{"compound": "Mn2FeS3", "space_group": "No. 139", "method": "r²SCAN", "maximum magnetic moment on an individual atom [μB]": 4.26, "spontaneous magnetization [T]": 0.00, "E(lowest non-FM order) − E(FM) [meV per magnetic atom]": -122}
{"compound": "GdIn2O4", "space_group": "No. 8", "method": "r²SCAN", "remark": "the magnetic order is undecided", "maximum magnetic moment on an individual atom [μB]": 6.87, "spontaneous magnetization [T]": 0.26, "absolute DOS spin polarization at EF [%]": 1, "E(lowest non-FM order) − E(FM) [meV per magnetic atom]": -3}
{"compound": "Bi4Fe2O9", "space_group": "C2", "method": "r²SCAN+rVV10", "maximum magnetic moment on an individual atom [μB]": 3.67, "spontaneous magnetization [T]": 0.00, "E(lowest non-FM order) − E(FM) [meV per magnetic atom]": -233.2}
{"compound": "FeCoPt2", "space_group": "No. 123", "method": "r²SCAN", "maximum magnetic moment on an individual atom [μB]": 3.37, "spontaneous magnetization [T]": 1.27, "absolute DOS spin polarization at EF [%]": 34, "E(lowest non-FM order) − E(FM) [meV per magnetic atom]": 22}
{"compound": "Fe11Co2Pd3", "space_group": "Pm-3m", "method": "r²SCAN", "maximum magnetic moment on an individual atom [μB]": 3.16, "spontaneous magnetization [T]": 2.17, "absolute DOS spin polarization at EF [%]": 58, "E(lowest non-FM order) − E(FM) [meV per magnetic atom]": 127}
{"compound": "MoMn3AlAs4", "space_group": "No. 31", "method": "r²SCAN+rVV10", "maximum magnetic moment on an individual atom [μB]": 3.76, "spontaneous magnetization [T]": 0.80, "absolute DOS spin polarization at EF [%]": 6, "E(lowest non-FM order) − E(FM) [meV per magnetic atom]": 12}
{"compound": "BaNiTiO4", "space_group": "No. 139", "method": "r²SCAN+U", "maximum magnetic moment on an individual atom [μB]": 1.64, "spontaneous magnetization [T]": 0.00, "E(lowest non-FM order) − E(FM) [meV per magnetic atom]": -104}
{"compound": "manganese(IV) oxide", "space_group": "No. 60", "method": "r²SCAN", "maximum magnetic moment on an individual atom [μB]": 2.37, "spontaneous magnetization [T]": 0.00, "E(lowest non-FM order) − E(FM) [meV per magnetic atom]": -47, "experiment": "MnO2 (rutile, P42/mnm): ordered moment = 2.34 μB (for Mn, neutron scattering)"}
{"compound": "Ni2Zr(CN2)N2", "space_group": "No. 166", "method": "r²SCAN+rVV10", "maximum magnetic moment on an individual atom [μB]": 1.39, "spontaneous magnetization [T]": 0.00, "E(lowest non-FM order) − E(FM) [meV per magnetic atom]": -49}
{"compound": "CoFeVO5", "space_group": "No. 15", "method": "r²SCAN+U", "maximum magnetic moment on an individual atom [μB]": 3.94, "spontaneous magnetization [T]": 0.00, "E(lowest non-FM order) − E(FM) [meV per magnetic atom]": -79}
{"compound": "Fe2Ga3Al5", "space_group": "No. 123", "method": "r²SCAN", "maximum magnetic moment on an individual atom [μB]": 1.83, "spontaneous magnetization [T]": 0.00, "absolute DOS spin polarization at EF [%]": 0.00, "E(lowest non-FM order) − E(FM) [meV per magnetic atom]": -125}
{"compound": "Ba4Zn3Fe2Ge3O16", "space_group": "No. 4", "method": "r²SCAN", "maximum magnetic moment on an individual atom [μB]": 3.50, "spontaneous magnetization [T]": 0.00, "E(lowest non-FM order) − E(FM) [meV per magnetic atom]": -356}